Within r2SCAN, TaNbN₂ (Imm2) is found to have a heat of formation of -1.37 eV per atom.

Within r2SCAN, VTaNbC₃ (P3m1) is found to have a heat of formation of -0.64 eV per atom.

Mg₁₄AlSb (P6̄m2) was studied in SevenNet-l3i5 (machine-learned potential), where its heat of formation equals -0.02 eV per atom.

Nb₃CS₂ (P3̄m1) was studied in MACE-MPA-0 (machine-learned potential), where its heat of formation equals -0.67 eV per atom.

InGa₇N₈ (Cmm2) was studied in LDA (remark: doubtful: it includes the strain energy of another functional's geometry), where its heat of formation equals -0.39 eV per atom.

TiSi2 (Fm-3m) was studied in PBE (remark: doubtful: it includes the strain energy of another functional's geometry), where its heat of formation equals 0.15 eV per atom. When TiSi2 (Fddd) is measured, the formation enthalpy is -170.9 kJ/mol (powder, high-temperature calorimetry).

Within r²SCAN+D3(BJ), TiSnS₃Se (P3m1) is found to have a heat of formation of -0.99 eV per atom.

Within SevenNet-l3i5 (machine-learned potential), CsSn2AsBr2 (P-6m2) is found to have a heat of formation of -0.78 eV per atom.

Al₂TaNbO₈ (Pnc2) was studied in MACE-MPA-0 (machine-learned potential), where its heat of formation equals -3.00 eV per atom.

spinel Zr₃N₄ was studied in LDA (remark: doubtful: it includes the strain energy of another functional's geometry), where its heat of formation equals -1.94 eV per atom.

Within PBE+U, Ba₂GdHg₁₀Zn (Immm) is found to have a heat of formation of -0.28 eV per atom.

TaRuCo₂ (P4/mmm) was studied in PBE, where its heat of formation equals -0.21 eV per atom.

Within PET-OMat-S (machine-learned potential), a two-dimensional crystal of HfSnS₄ is found to have a heat of formation of -0.94 eV per atom.

Sc₂SeTe₂ (R3m) was studied in PET-OMAD-S+D3(BJ) (machine-learned potential), where its heat of formation equals -1.34 eV per atom.

RbLiTa₂O₆ (R3m) was studied in PBEsol, where its heat of formation equals -2.68 eV per atom.

Within AM05, HfTa2Nb2Ge5 (R3m) (remark: doubtful: it includes the strain energy of another functional's geometry) is found to have a heat of formation of -0.14 eV per atom.

Within rSCAN, PtAs₂ (P3̄m1) (relaxed from C2/m) (remark: doubtful: it includes the strain energy of another functional's geometry) is found to have a heat of formation of -0.17 eV per atom. Experimentally, PtAs2 (Pa-3) has a formation enthalpy of -175.7 kJ/mol, or -0.6071 eV/atom (powder, 298 K, torsion effusion decomposition pressures).

TiV₂ (Fd3̄m) was studied in LDA, where its heat of formation equals 0.09 eV per atom.

Within r²SCAN+rVV10, Ge2Si9C (P3m1) (remark: doubtful: it includes the strain energy of another functional's geometry) is found to have a heat of formation of 0.18 eV per atom.

Within PBE, In₃B₂N₅ (R3m) is found to have a heat of formation of 0.29 eV per atom.

Within PBE+D3(BJ), CdSbS₃ (C2/m) is found to have a heat of formation of -0.29 eV per atom.

Ta₃Si₅ (P4/mmm) was studied in r2SCAN, where its heat of formation equals 0.17 eV per atom.

Ni₄GeSi (Pmn2₁) was studied in PBEsol, where its heat of formation equals -0.48 eV per atom.

Within PBEsol, Li₄ReO₄ (I4/m) is found to have a heat of formation of -1.79 eV per atom.